compound, symmetry, system, measured, method, mean atomic volume [Å3/atom]
HfO6S2, P-3m1, -, -, optB88-vdW, 14.5
FeRh4Zr, F-43m, -, -, SevenNet-0 (machine-learned potential), 15.7
Cd3Zn2Se3Te2, Cm, -1.5% uniaxial strain along [100], -, PET-OMat-S (machine-learned potential), 29.5
Nb2Ti, Cmcm, (100) plane strained biaxially by -1%, -, hybrid DFT (HSE06), 17.3
FeNi4Pt, Cmmm, -, -, DFT (r2SCAN), 11.7
In5Ni2, C2/m, -, -, DFT-PBEsol, 20.0
BaLaMg2Mn, P4/mmm, -, -, AM05, 29.0
NiAs-type IrSn, -, P = 3 GPa, IrSn (P63/mmc) at ambient pressure: volume = 19.05 Å³/atom (diffraction), r²SCAN+rVV10, 18.9